HSE gives InPt$_2$Sc$_3$ in P4/mmm a density of states within about 0.2 eV of the Fermi level of 0.401 states/eV per atom, a shear modulus (Hill average) of 45.80 GPa, a Young's modulus (Hill average) of 119.7 GPa, an elastic constant C11 of 171.4 GPa, an elastic constant C12 of 82.51 GPa and an elastic constant C13 of 83.51 GPa. r²SCAN gives Ga$_7$NSb$_6$ in I$\bar{4}$m2 a density of states within about 0.4 eV of the Fermi level of 0.101 states/eV per atom. rVV10 predicts that SbRh$_3$ in Pm$\bar{3}$m has a formation energy of -0.18 eV per atom. GGA-PBEsol gives Na$_2$RbH$_3$ in Immm (remark: without LO-TO splitting) a highest zone-center phonon of 893 cm⁻¹. r²SCAN predicts that Au2HPS4 in P1 (on the lattice of Ag2HPS4) has a static dielectric constant of 9.4. r²SCAN predicts that CaS$_3$ in Aea2 (-1.5% biaxial strain in the (001) plane) (remark: doubtful: two programs disagree under PBEsol) has a lowest optical phonon at the zone centre (negative if imaginary) of 18.12 cm⁻¹. PBEsol+DMFT gives SnV$_4$B$_2$Se in P$\bar{6}$m2 a largest lasting moment of a d shell in the paramagnet of 0.196 μB, a largest instantaneous moment of a d shell of 1.847 μB and a mass enhancement of the quasiparticles of 1.272. HISS predicts that FeRhCoSi in F-43m (remark: doubtful: the cell is unstable against strain in DFT) has a longitudinal speed of sound in a polycrystal of 6.590 km/s, a transverse speed of sound in a polycrystal of 3.586 km/s and an elastic Debye temperature of 516.3 K. optB88-vdW gives GeSbTe$_3$ in R3m (-1.6% uniaxial strain along [1-100]) a volume of 31.0 Å³ per atom. r²SCAN+D3(BJ)-ATM predicts that TlCaO$_6$I in P312 has a formation energy of -1.26 eV per atom. r²SCAN gives Y2C3N6 in C2/m (+2.4% biaxial strain in the (001) plane) a calculated smallest direct gap of 3.013 eV. vdW-DF2 predicts that MgGeSb$_2$O$_8$ in C2/m has a calculated band gap of 0.39 eV. r²SCAN predicts that Cd$_6$Te$_5$Se in P31m has a hole mass (harmonic mean over directions) of 0.250 m_e, a highest zone-centre vibration of the computed cell of 171.4 cm⁻¹ and an energy of mixing from CdSe and CdTe in the P63mc structure of 4.893 meV/atom. r²SCAN gives Sn$_2$Pd in Fm$\bar{3}$m (-1.5% uniaxial strain along [001]) (remark: without LO-TO splitting) a highest zone-center phonon of 140 cm⁻¹. HSE gives Sn$_2$HfGeO$_8$ in Cmm2 a calculated band gap of 3.67 eV. GGA-PBEsol gives Hf2GaP in P63/mmc an elastic constant C33 of 194.0 GPa, an elastic constant C44 of 108.6 GPa, a Poisson's ratio (Hill average) of 0.278, a longitudinal speed of sound in a polycrystal of 4.583 km/s, a transverse speed of sound in a polycrystal of 2.541 km/s and an elastic Debye temperature of 318.3 K. HSE gives TcRbF$_6$ in Fm$\bar{3}$m (+3% biaxial strain in the (110) plane) (remark: doubtful) a calculated band gap of 2.15 eV. Measurements on MoO2 (monoclinic, P21/c) find a highest zone-centre phonon of 740 cm⁻¹ (film, Raman spectroscopy). optB88-vdW predicts that MoO2 in R3m (remark: without LO-TO splitting) has a highest zone-center phonon of 702 cm⁻¹. LDA predicts that HgCa$_2$F$_6$ in Immm has a volume of 13.0 Å³ per atom. Experiment gives unstrained SiC (3C, F-43m) a smallest direct gap of 6.0 eV (298 K). GGA-PBEsol gives 4H-SiC in P6$_3$mc (+0.8% uniaxial strain along [11-20]) a calculated smallest direct gap of 3.233 eV. r²SCAN predicts that B$_3$N$_2$As in P3m1 (at 4 GPa) has a resistivity from phonons at 300 K (in the basal plane) of 20.30 μΩ cm, a resistivity from phonons at 300 K (along c) of 36.82 μΩ cm, an electron-phonon coupling constant λ of 0.305 and an electrons' mean free path at 300 K of 14.52 nm. PBEsol0+SOC gives Cd$_4$MgO$_5$ in I$\bar{4}$ (-1.5% uniaxial strain along [001]) a lowest optical phonon at the zone centre (negative if imaginary) of 86.28 cm⁻¹. HSE predicts that LiGa2Ge in P4/mmm has a density of states within about 0.2 eV of the Fermi level of 0.291 states/eV per atom. r²SCAN predicts that HfTaNb4N6 in P-6m2 has a formation energy of -1.38 eV per atom. LDA gives MgRbH$_2$Cl in P4/mmm a calculated band gap of 1.59 eV. r²SCAN+D3(BJ) gives W2Mo2S7Se in P3m1 a lattice constant a of 3.183 Å, a lattice constant c of 24.93 Å, a density of 6.550 g/cm³, a mean distance to the nearest neighbour of 2.413 Å, a shortest distance from Mo to its first shell of neighbours of 2.396 Å and a longest distance from Mo to its first shell of neighbours of 2.509 Å. GFN1-xTB (tight binding) gives GaAl2P3 in I-4m2 (-1.2% uniaxial strain along [001]) an energy relative to the unstrained cell of 0.638 meV/atom and a uniaxial stress, positive in tension of -0.777 GPa. Measurements on AlP (cubic, F-43m) find an electronic permittivity of 7.4. Measurements on AlP (zincblende, F-43m) find a refractive index of 3 (300 K). r²SCAN predicts that AlP in P4$_2$/mnm has a lowest optical phonon at the zone centre (negative if imaginary) of 50.61 cm⁻¹, a mean electronic relative permittivity of 7.104 and a long-wavelength refractive index (mean over directions) of 2.665. PET-OMat-S+D3(BJ) (machine-learned potential) predicts that Al$_3$AsSb$_2$ in I$\bar{4}$m2 (remark: without LO-TO splitting) has a highest zone-center phonon of 358 cm⁻¹. SevenNet-0 (machine-learned potential) gives Co$_6$TaHfSc$_4$ in I4/mmm a volume of 15.2 Å³ per atom. HSE predicts that NaAgCdGeSe4 in I-4 (-0.5% uniaxial strain along [100]) has a calculated smallest direct gap of 1.842 eV, an energy relative to the unstrained cell of 0.058 meV/atom and a uniaxial stress, positive in tension of -0.130 GPa. HSE predicts that Mg$_2$BaP$_2$ in Fddd has a calculated smallest direct gap of 1.648 eV.